When rhombohedral lutetium magnesium tantalum oxide LuMg2TaO6 (R3) is calculated with r2SCAN, the total magnetic moment per atom is 0.00 μ_B/atom.
When orthorhombic lead aluminum oxide PbAl2O4 (Ama2) is calculated with PBE, the E_f is -2.46 eV/atom.
When tetragonal rubidium niobium oxide RbNbO3 (P4mm) is calculated with r²SCANh, the E_f is -2.71 eV/atom.
We ran r2SCAN on triclinic cobalt selenide Co9Se8 (P1) and found that its atomic volume is 19.2 Å^3/atom.
When monoclinic yttrium magnesium cobalt oxide Y2MgCoO6 (P21/c) is calculated with r²SCAN+U, the total magnetic moment per atom is 0.00 μ_B/atom.
When monoclinic Ge3HO8V (Pm) is calculated with HSE06, the calculated minimum vertical gap between the valence and conduction bands is 2.85 eV.
We ran r²SCAN+U+rVV10 on tetragonal thallium nickel cobalt chloride Tl2NiCoCl6 (P4/mmm) and found that its largest site-resolved magnetic moment is 2.62 μB, its saturation magnetization is 0.00 T and its energy gain of the FM state over the most stable alternative spin configuration is -110 meV per magnetic atom.
When rhombohedral sodium aluminum fluoride Na3AlF6 (R3) is calculated with r2SCAN, the calculated minimum vertical gap between the valence and conduction bands is 7.83 eV.
When cubic MnCuAl2 intermetallic (Fm-3m) (without spin polarization) is calculated with r2SCAN, the calculated density is 5.80 g/cm3, the cohesive energy (E_coh) is 3.62 eV/atom and the D(E_F) is 0.534 per eV per atom.
When tetragonal GdGaAl3 intermetallic (I4mm) is calculated with r2SCAN, the E_f is -0.37 eV/atom.
When orthorhombic sodium cadmium oxide Na2CdO2 (Pnc2) (ion: Na, by: vacancy, directions: 1) is calculated with a learned potential (on structures that it relaxed and DFT didn't), the sodium vacancy migration energy E_m (machine-learning interatomic potential) is 0.43 eV.
When La12Mn2Ag3Zn2 (Immm) is calculated with r2SCAN, the E_f is -0.07 eV/atom.
When orthorhombic cesium potassium lanthanum arsenide Cs2KLaAs2 (Ibam) is calculated with r2SCAN, the total magnetic moment per atom is 0.00 μ_B/atom.
When hexagonal lithium bismuth iodide Li5BiI2 (P63/mmc) is calculated with HSE06, the calculated minimum vertical gap between the valence and conduction bands is 2.31 eV.
We ran HSE06 on ScHCl2 (Immm) and found that its calculated minimum vertical gap between the valence and conduction bands is 3.87 eV.
When MgHgO2 (P63/mmc) is calculated with G0W0 with spin-orbit coupling, the calculated band-gap energy is 3.50 eV.
We ran r2SCAN on tetragonal MnRhPtZn intermetallic (P4mm) (remark: the magnetic order is undecided) and found that its total magnetic moment per atom is 0.00 μ_B/atom.
When monoclinic potassium scandium indium selenide KSc2InSe4 (C2/m) is calculated with r²SCAN+rVV10, the E_f is -1.63 eV/atom.
When orthorhombic barium zinc antimonide BaZn2Sb2 (Pnma) is calculated with r2SCAN, the calculated density is 6.09 g/cm3, the E_compound − E_competing phases is -65 meV atom⁻¹ and the cohesive energy (E_coh) is 2.69 eV/atom.
We ran PBE on hexagonal potassium vanadium chloride KVCl3 (P63/mmc) and found that its calculated band-gap energy is 1.63 eV.
In the lab, Ni2Si (P63/mmc) shows a volume of 10.22 Å³/atom (diffraction). When hexagonal nickel silicide Ni2Si (P-62m) is calculated with PBE, the atomic volume is 11.1 Å^3/atom.
When rhombohedral B3Na2Si (R-3m) is calculated with HSE06, the calculated minimum vertical gap between the valence and conduction bands is 1.74 eV.
When CdZn3Se4 (P-43m) is calculated with r2SCAN, the calculated density is 5.36 g/cm3 and the cohesive energy (E_coh) is 2.76 eV/atom.
When cubic cesium gold indium bromide Cs2AuInBr6 (Fm-3m) is calculated with r²SCAN+rVV10, the total magnetic moment per atom is 0.00 μ_B/atom.